PBEsol run on MoRh (Cmmm) (remark: doubtful: it relaxed to a cell whose proportions differ from the given one's by over 8%) finished: phonon-limited basal-plane resistivity at 300 K = 6.302 μΩ-cm, c-axis ρ_e-ph at 300 K = 6.138 μΩ-cm, electron-phonon mass enhancement parameter λ = 0.336, electronic mean free path ℓ at 300 K = 13.63 nm
PBEsol run on NiCuIn4 (P4/mmm), on the lattice of NiAgIn4 finished: phonon-limited basal-plane resistivity at 300 K = 6.787 μΩ-cm, c-axis ρ_e-ph at 300 K = 7.926 μΩ-cm, electron-phonon mass enhancement parameter λ = 0.324, electronic mean free path ℓ at 300 K = 14.94 nm
r²SCAN run on CaCo2SiP (No. 107) finished: phonon-limited basal-plane resistivity at 300 K = 20.20 μΩ-cm, c-axis ρ_e-ph at 300 K = 15.52 μΩ-cm, electron-phonon mass enhancement parameter λ = 0.213, electronic mean free path ℓ at 300 K = 8.608 nm
r²SCAN run on TiTa5C6 (No. 164) finished: phonon-limited basal-plane resistivity at 300 K = 21.45 μΩ-cm, c-axis ρ_e-ph at 300 K = 21.50 μΩ-cm, electron-phonon mass enhancement parameter λ = 0.810, electronic mean free path ℓ at 300 K = 4.032 nm
PBEsol run on ordered Ti1.5Zr0.5CAs (No. 156), in the unit cell of Ti3TaC2As2 finished: phonon-limited basal-plane resistivity at 300 K = 39.95 μΩ-cm, c-axis ρ_e-ph at 300 K = 27.32 μΩ-cm, electron-phonon mass enhancement parameter λ = 0.562, electronic mean free path ℓ at 300 K = 3.982 nm
PBEsol run on TaV2W3C3 (No. 156), in the unit cell of TaNb2W3C3 finished: phonon-limited basal-plane resistivity at 300 K = 17.56 μΩ-cm, c-axis ρ_e-ph at 300 K = 19.33 μΩ-cm, electron-phonon mass enhancement parameter λ = 0.333, electronic mean free path ℓ at 300 K = 7.037 nm
r²SCAN run on ScZr4 (I4/m) (remark: doubtful) finished: phonon-limited basal-plane resistivity at 300 K = 83.28 μΩ-cm, c-axis ρ_e-ph at 300 K = 79.46 μΩ-cm, electron-phonon mass enhancement parameter λ = 1.354, electronic mean free path ℓ at 300 K = 1.352 nm
r²SCAN run on RuIr2 (No. 164) finished: phonon-limited basal-plane resistivity at 300 K = 6.645 μΩ-cm, c-axis ρ_e-ph at 300 K = 9.040 μΩ-cm, electron-phonon mass enhancement parameter λ = 0.550, electronic mean free path ℓ at 300 K = 6.358 nm
PBEsol run on B1 hafnium mononitride, +2% (111) biaxial strain, out-of-plane dimension fixed finished: phonon-limited basal-plane resistivity at 300 K = 13.32 μΩ-cm, c-axis ρ_e-ph at 300 K = 13.42 μΩ-cm, electron-phonon mass enhancement parameter λ = 0.786, electronic mean free path ℓ at 300 K = 5.195 nm [experiment: unstrained HfN (Fm-3m): resistivity = 33 μΩ cm (295 K, handbook value); unstrained HfN (cubic, Fm-3m): resistivity = 33 μΩ cm (298 K)]
r²SCAN run on YZnSi (No. 109) finished: phonon-limited basal-plane resistivity at 300 K = 27.08 μΩ-cm, c-axis ρ_e-ph at 300 K = 25.07 μΩ-cm, electron-phonon mass enhancement parameter λ = 0.383, electronic mean free path ℓ at 300 K = 6.766 nm
r²SCAN run on TiPd4 (No. 87), in the unit cell of TiCu4 finished: phonon-limited basal-plane resistivity at 300 K = 35.88 μΩ-cm, c-axis ρ_e-ph at 300 K = 33.89 μΩ-cm, electron-phonon mass enhancement parameter λ = 0.318, electronic mean free path ℓ at 300 K = 4.886 nm
r²SCAN run on TiPtSi (No. 186) (remark: doubtful) finished: phonon-limited basal-plane resistivity at 300 K = 43.20 μΩ-cm, c-axis ρ_e-ph at 300 K = 103.4 μΩ-cm, electron-phonon mass enhancement parameter λ = 0.244, electronic mean free path ℓ at 300 K = 21.88 nm
r²SCAN run on RhAl5 (No. 123) finished: phonon-limited basal-plane resistivity at 300 K = 7.066 μΩ-cm, c-axis ρ_e-ph at 300 K = 10.23 μΩ-cm, electron-phonon mass enhancement parameter λ = 0.386, electronic mean free path ℓ at 300 K = 13.58 nm
r²SCAN run on IrCuAl6 (No. 123) finished: phonon-limited basal-plane resistivity at 300 K = 12.49 μΩ-cm, c-axis ρ_e-ph at 300 K = 11.41 μΩ-cm, electron-phonon mass enhancement parameter λ = 0.433, electronic mean free path ℓ at 300 K = 10.14 nm
PBEsol run on CdB (No. 166), in the unit cell of MgB finished: phonon-limited basal-plane resistivity at 300 K = 6.531 μΩ-cm, c-axis ρ_e-ph at 300 K = 6.560 μΩ-cm, electron-phonon mass enhancement parameter λ = 0.817, electronic mean free path ℓ at 300 K = 16.37 nm
r²SCAN run on Rh2In3 (No. 164) finished: phonon-limited basal-plane resistivity at 300 K = 13.79 μΩ-cm, c-axis ρ_e-ph at 300 K = 18.80 μΩ-cm, electron-phonon mass enhancement parameter λ = 0.434, electronic mean free path ℓ at 300 K = 7.587 nm